Computed values

| Crystal | Symmetry | System | experiment | Functional | Remark | Result |
|---|---|---|---|---|---|---|
| NaInO2 | R-3m | -1.5% uniaxial strain along [0001] | - | PBEsol on HSE06 bands + spin-orbit coupling | - | 300 K electron mobility averaged over x, y and z 203.2 cm² V⁻¹ s⁻¹; longitudinal electron mobility (parallel to stress, 300 K) 160.6 cm² V⁻¹ s⁻¹; average electron mobility perpendicular to the stress at room temperature 224.4 cm² V⁻¹ s⁻¹ |
| ordered In0.5Al0.5N | R-3m | +1% biaxial strain in the (0001) plane | - | PBEsol on HSE06 bands + spin-orbit coupling | - | 300 K electron mobility averaged over x, y and z 1173 cm² V⁻¹ s⁻¹; electron mobility at room temperature averaged over directions in the strained plane 1135 cm² V⁻¹ s⁻¹; 300 K electron mobility, perpendicular to the plane of strain 1247 cm² V⁻¹ s⁻¹; Tr(μ_h)/3 at room temperature 71.72 cm² V⁻¹ s⁻¹; 300 K average hole mobility in the plane of the applied strain 51.04 cm² V⁻¹ s⁻¹; hole mobility μ_⊥ at room temperature (perpendicular to the strain plane) 113.1 cm² V⁻¹ s⁻¹ |
| cubic zinc sulphide | - | -1.5% uniaxial strain along [111] | unstrained ZnS (cubic, F-43m): electron mobility 165 cm²/(V s) (300 K); unstrained ZnS (β, zincblende, F-43m): hole mobility 10 cm²/(V s) | PBEsol on HSE06 bands + spin-orbit coupling | - | 300 K electron mobility averaged over x, y and z 464.8 cm² V⁻¹ s⁻¹; longitudinal electron mobility (parallel to stress, 300 K) 443.9 cm² V⁻¹ s⁻¹; average electron mobility perpendicular to the stress at room temperature 475.3 cm² V⁻¹ s⁻¹; Tr(μ_h)/3 at room temperature 69.97 cm² V⁻¹ s⁻¹; hole mobility parallel to the applied stress at room temperature 139.6 cm² V⁻¹ s⁻¹; mean transverse hole mobility μ_h (⊥ loading axis, T = 300 K) 35.17 cm² V⁻¹ s⁻¹ |
| Al2GaN3 | P3m1 | -2% biaxial strain in the (0001) plane | - | PBEsol on HSE06 bands + spin-orbit coupling | - | 300 K electron mobility averaged over x, y and z 452.1 cm² V⁻¹ s⁻¹; electron mobility at room temperature averaged over directions in the strained plane 427.2 cm² V⁻¹ s⁻¹; 300 K electron mobility, perpendicular to the plane of strain 502.0 cm² V⁻¹ s⁻¹; Tr(μ_h)/3 at room temperature 30.07 cm² V⁻¹ s⁻¹; 300 K average hole mobility in the plane of the applied strain 44.45 cm² V⁻¹ s⁻¹; hole mobility μ_⊥ at room temperature (perpendicular to the strain plane) 1.318 cm² V⁻¹ s⁻¹ |
| 3C-SiC | F-43m | -3.6% biaxial strain in the (001) plane | unstrained SiC (zincblende, F-43m): electron mobility 950 cm²/(V s) (298 K); unstrained SiC (β (cubic), F-43m): hole mobility 50 cm²/(V s) | PBEsol on HSE06 bands + spin-orbit coupling | - | 300 K electron mobility averaged over x, y and z 2434 cm² V⁻¹ s⁻¹; electron mobility at room temperature averaged over directions in the strained plane 2110 cm² V⁻¹ s⁻¹; 300 K electron mobility, perpendicular to the plane of strain 3081 cm² V⁻¹ s⁻¹; Tr(μ_h)/3 at room temperature 256.4 cm² V⁻¹ s⁻¹; 300 K average hole mobility in the plane of the applied strain 277.6 cm² V⁻¹ s⁻¹; hole mobility μ_⊥ at room temperature (perpendicular to the strain plane) 214.0 cm² V⁻¹ s⁻¹ |
| magnesium oxide | - | -1.2% biaxial strain in the (111) plane | unstrained MgO (rocksalt, Fm-3m): electron mobility 10 cm²/(V s) (300 K, Hall mobility) | PBEsol on HSE06 bands + spin-orbit coupling | - | 300 K electron mobility averaged over x, y and z 308.7 cm² V⁻¹ s⁻¹; electron mobility at room temperature averaged over directions in the strained plane 306.6 cm² V⁻¹ s⁻¹; 300 K electron mobility, perpendicular to the plane of strain 312.9 cm² V⁻¹ s⁻¹ |
| AlBN2 | R3m | -2% biaxial strain in the (11-20) plane | - | PBEsol on HSE06 bands + spin-orbit coupling | - | 300 K electron mobility averaged over x, y and z 256.9 cm² V⁻¹ s⁻¹; electron mobility at room temperature averaged over directions in the strained plane 263.0 cm² V⁻¹ s⁻¹; 300 K electron mobility, perpendicular to the plane of strain 244.7 cm² V⁻¹ s⁻¹; Tr(μ_h)/3 at room temperature 37.27 cm² V⁻¹ s⁻¹; 300 K average hole mobility in the plane of the applied strain 42.62 cm² V⁻¹ s⁻¹; hole mobility μ_⊥ at room temperature (perpendicular to the strain plane) 26.57 cm² V⁻¹ s⁻¹ |
| ZnO | F-43m | at 15 GPa | ZnO (zincite, P63mc) at ambient pressure: electron mobility 200 cm²/(V s) (lattice mobility) | PBEsol on HSE06 bands + spin-orbit coupling | - | 300 K electron mobility averaged over x, y and z 185.5 cm² V⁻¹ s⁻¹ |
| rock-salt strontium telluride | - | at 2 GPa | - | PBEsol on HSE06 bands + spin-orbit coupling | - | 300 K electron mobility averaged over x, y and z 88.86 cm² V⁻¹ s⁻¹; Tr(μ_h)/3 at room temperature 69.43 cm² V⁻¹ s⁻¹ |
| rock-salt MgS | Fm-3m | +3% uniaxial strain along [001] | - | PBEsol on HSE06 bands + spin-orbit coupling | - | 300 K electron mobility averaged over x, y and z 117.4 cm² V⁻¹ s⁻¹; longitudinal electron mobility (parallel to stress, 300 K) 118.8 cm² V⁻¹ s⁻¹; average electron mobility perpendicular to the stress at room temperature 116.7 cm² V⁻¹ s⁻¹ |
| w-boron nitride | - | at 10 GPa | BN (cubic, F-43m): hole mobility 500 cm²/(V s) (300 K, p-type, acceptor concentration 5e18 cm-3); BN (cubic, F-43m) at ambient pressure: electron mobility 200 cm²/(V s) (300 K); BN (zincblende, F-43m): electron mobility 200 cm²/(V s) (n-type, highest achieved, donor density 6e16 cm-3) | PBEsol on HSE06 bands + spin-orbit coupling | - | 300 K electron mobility averaged over x, y and z 3148 cm² V⁻¹ s⁻¹; basal-plane component of the electron mobility tensor at room temperature 2807 cm² V⁻¹ s⁻¹; μ_e,∥c (300 K) 3832 cm² V⁻¹ s⁻¹; Tr(μ_h)/3 at room temperature 569.7 cm² V⁻¹ s⁻¹; hole mobility within the (001) plane at room temperature 634.1 cm² V⁻¹ s⁻¹; μ_h (∥ c, 300 K) 441.0 cm² V⁻¹ s⁻¹ |
| GaAlP2 | P-4m2 | -1% biaxial strain in the (001) plane | - | PBEsol on HSE06 bands + spin-orbit coupling | doubtful | 300 K electron mobility averaged over x, y and z 251.5 cm² V⁻¹ s⁻¹; electron mobility at room temperature averaged over directions in the strained plane 189.2 cm² V⁻¹ s⁻¹; 300 K electron mobility, perpendicular to the plane of strain 376.2 cm² V⁻¹ s⁻¹ |
| antifluorite Na2S | Fm-3m | +2% biaxial strain in the (001) plane | - | PBEsol on HSE06 bands + spin-orbit coupling | - | 300 K electron mobility averaged over x, y and z 77.88 cm² V⁻¹ s⁻¹; electron mobility at room temperature averaged over directions in the strained plane 78.07 cm² V⁻¹ s⁻¹; 300 K electron mobility, perpendicular to the plane of strain 77.50 cm² V⁻¹ s⁻¹ |
| ordered In0.5Al0.5P | P3m1 | +1.6% biaxial strain in the (0001) plane | In0.5Al0.5P (alloy, F-43m): electron mobility 400 cm²/(V s) (1e+17 carriers per cm³, 300 K, n-type, Se-doped) | PBEsol on HSE06 bands + spin-orbit coupling | - | 300 K electron mobility averaged over x, y and z 247.0 cm² V⁻¹ s⁻¹; electron mobility at room temperature averaged over directions in the strained plane 329.8 cm² V⁻¹ s⁻¹; 300 K electron mobility, perpendicular to the plane of strain 81.45 cm² V⁻¹ s⁻¹; Tr(μ_h)/3 at room temperature 125.7 cm² V⁻¹ s⁻¹; 300 K average hole mobility in the plane of the applied strain 151.3 cm² V⁻¹ s⁻¹; hole mobility μ_⊥ at room temperature (perpendicular to the strain plane) 74.61 cm² V⁻¹ s⁻¹ |
| cadmium telluride | - | -2.4% biaxial strain in the (001) plane | CdTe (F-43m): hole mobility 100 cm²/(V s) (300 K, undoped); unstrained CdTe (F-43m): electron mobility 1050 cm²/(V s) (295 K) | PBEsol on HSE06 bands + spin-orbit coupling | - | 300 K electron mobility averaged over x, y and z 1338 cm² V⁻¹ s⁻¹; electron mobility at room temperature averaged over directions in the strained plane 1345 cm² V⁻¹ s⁻¹; 300 K electron mobility, perpendicular to the plane of strain 1324 cm² V⁻¹ s⁻¹; Tr(μ_h)/3 at room temperature 180.2 cm² V⁻¹ s⁻¹; 300 K average hole mobility in the plane of the applied strain 206.1 cm² V⁻¹ s⁻¹; hole mobility μ_⊥ at room temperature (perpendicular to the strain plane) 128.6 cm² V⁻¹ s⁻¹ |
| aluminum nitride | - | -0.75% uniaxial strain along [11-20] | unstrained AlN (P63mc): electron mobility 426 cm²/(V s), hole mobility 14 cm²/(V s) (298 K) | PBEsol on HSE06 bands + spin-orbit coupling | - | 300 K electron mobility averaged over x, y and z 805.5 cm² V⁻¹ s⁻¹; longitudinal electron mobility (parallel to stress, 300 K) 914.9 cm² V⁻¹ s⁻¹; average electron mobility perpendicular to the stress at room temperature 750.8 cm² V⁻¹ s⁻¹; Tr(μ_h)/3 at room temperature 64.18 cm² V⁻¹ s⁻¹; hole mobility parallel to the applied stress at room temperature 23.72 cm² V⁻¹ s⁻¹; mean transverse hole mobility μ_h (⊥ loading axis, T = 300 K) 84.40 cm² V⁻¹ s⁻¹ |
| ordered Sc0.5Al0.5N | P3m1 | -3% biaxial strain in the (0001) plane | - | PBEsol on HSE06 bands + spin-orbit coupling | - | 300 K electron mobility averaged over x, y and z 47.89 cm² V⁻¹ s⁻¹; electron mobility at room temperature averaged over directions in the strained plane 70.66 cm² V⁻¹ s⁻¹; 300 K electron mobility, perpendicular to the plane of strain 2.352 cm² V⁻¹ s⁻¹; Tr(μ_h)/3 at room temperature 20.38 cm² V⁻¹ s⁻¹; 300 K average hole mobility in the plane of the applied strain 22.71 cm² V⁻¹ s⁻¹; hole mobility μ_⊥ at room temperature (perpendicular to the strain plane) 15.73 cm² V⁻¹ s⁻¹ |
| B3 beryllium sulfide | - | +0.5% uniaxial strain along [110] | - | PBEsol on HSE06 bands + spin-orbit coupling | - | 300 K electron mobility averaged over x, y and z 550.2 cm² V⁻¹ s⁻¹; longitudinal electron mobility (parallel to stress, 300 K) 641.1 cm² V⁻¹ s⁻¹; average electron mobility perpendicular to the stress at room temperature 504.7 cm² V⁻¹ s⁻¹; Tr(μ_h)/3 at room temperature 156.5 cm² V⁻¹ s⁻¹; hole mobility parallel to the applied stress at room temperature 112.5 cm² V⁻¹ s⁻¹; mean transverse hole mobility μ_h (⊥ loading axis, T = 300 K) 178.6 cm² V⁻¹ s⁻¹ |
| wurtzite AlP | P63mc | - | AlP (sphalerite): electron mobility 80 cm²/(V s) (298 K); AlP (zincblende, F-43m): electron mobility 80 cm²/(V s) (300 K, high purity), electron mobility 80 cm²/(V s) (300 K, intrinsic) | PBEsol on HSE06 bands + spin-orbit coupling | - | 300 K electron mobility averaged over x, y and z 306.8 cm² V⁻¹ s⁻¹; basal-plane component of the electron mobility tensor at room temperature 398.1 cm² V⁻¹ s⁻¹; μ_e,∥c (300 K) 124.0 cm² V⁻¹ s⁻¹; Tr(μ_h)/3 at room temperature 99.59 cm² V⁻¹ s⁻¹; hole mobility within the (001) plane at room temperature 110.4 cm² V⁻¹ s⁻¹; μ_h (∥ c, 300 K) 77.97 cm² V⁻¹ s⁻¹ |
| gallium arsenide | - | +4.5% biaxial strain in the (001) plane | unstrained GaAs (F-43m): hole mobility 400 cm²/(V s) (low field); unstrained GaAs (cubic, F-43m): electron mobility 8500 cm²/(V s) (300 K) | PBEsol on HSE06 bands + spin-orbit coupling | - | 300 K electron mobility averaged over x, y and z 13460 cm² V⁻¹ s⁻¹; electron mobility at room temperature averaged over directions in the strained plane 12200 cm² V⁻¹ s⁻¹; 300 K electron mobility, perpendicular to the plane of strain 15970 cm² V⁻¹ s⁻¹; Tr(μ_h)/3 at room temperature 1726 cm² V⁻¹ s⁻¹; 300 K average hole mobility in the plane of the applied strain 942.7 cm² V⁻¹ s⁻¹; hole mobility μ_⊥ at room temperature (perpendicular to the strain plane) 3293 cm² V⁻¹ s⁻¹ |
| rutile germania | - | +0.5% biaxial strain in the (001) plane | - | PBEsol on HSE06 bands + spin-orbit coupling | - | 300 K electron mobility averaged over x, y and z 385.9 cm² V⁻¹ s⁻¹; electron mobility at room temperature averaged over directions in the strained plane 340.1 cm² V⁻¹ s⁻¹; 300 K electron mobility, perpendicular to the plane of strain 477.6 cm² V⁻¹ s⁻¹ |
| antifluorite Rb2Se | Fm-3m | at 1 GPa | - | PBEsol on HSE06 bands + spin-orbit coupling | - | 300 K electron mobility averaged over x, y and z 64.91 cm² V⁻¹ s⁻¹ |
| ordered Ga0.5Al0.5N | R-3m | - | Ga0.5Al0.5N (alloy, P63mc): electron mobility 33.6 cm²/(V s) (film, doped, 1.4e+18 carriers per cm³, 295 K, Hall mobility, van der Pauw Hall effect), electron mobility 74 cm²/(V s) (film, 4.4e+18 carriers per cm³, n-type, Si-In co-doped); Ga0.5Al0.5N (alloy, wurtzite, P63mc): hole mobility 2.7 cm²/(V s) (film, 2.2e+17 carriers per cm³, p-type, Mg-doped, on AlN/sapphire template) | PBEsol on HSE06 bands + spin-orbit coupling | - | 300 K electron mobility averaged over x, y and z 544.7 cm² V⁻¹ s⁻¹; basal-plane component of the electron mobility tensor at room temperature 516.4 cm² V⁻¹ s⁻¹; μ_e,∥c (300 K) 601.2 cm² V⁻¹ s⁻¹; electron mobility at room temperature averaged over directions in the strained plane 558.8 cm² V⁻¹ s⁻¹; 300 K electron mobility, perpendicular to the plane of strain 516.4 cm² V⁻¹ s⁻¹; Tr(μ_h)/3 at room temperature 42.10 cm² V⁻¹ s⁻¹ |
| calcium magnesium nitride | P-3m1 | -2.4% biaxial strain in the (0001) plane | - | PBEsol on HSE06 bands + spin-orbit coupling | - | 300 K electron mobility averaged over x, y and z 284.8 cm² V⁻¹ s⁻¹; electron mobility at room temperature averaged over directions in the strained plane 246.0 cm² V⁻¹ s⁻¹; 300 K electron mobility, perpendicular to the plane of strain 362.3 cm² V⁻¹ s⁻¹ |